Simulation summary

matlockite-type SrFCl (No. 129), (001)-plane biaxial strain: +1.2% | GGA-PBE (remark: doubtful) | reciprocal of the direction-averaged inverse hole effective mass 1.590 m_0
Zn4S3O (Cm) | PBE+D3(BJ) | electron band mass 0.17 m_0
InFe₂O₄ (No. 166), ferromagnetically ordered | GGA-PBEsol | atomic volume 12 A^3/atom
lanthanum orthotantalate (No. 166) | PET-OMat-S+D3(BJ) (machine-learned potential) (remark: without LO-TO splitting) | highest Γ-point phonon frequency 698 cm-1; vs lab value: LaTaO4 (P21/c): highest zone-centre phonon = 832 cm⁻¹ (polycrystal, 97.5% dense, infrared reflectivity fit)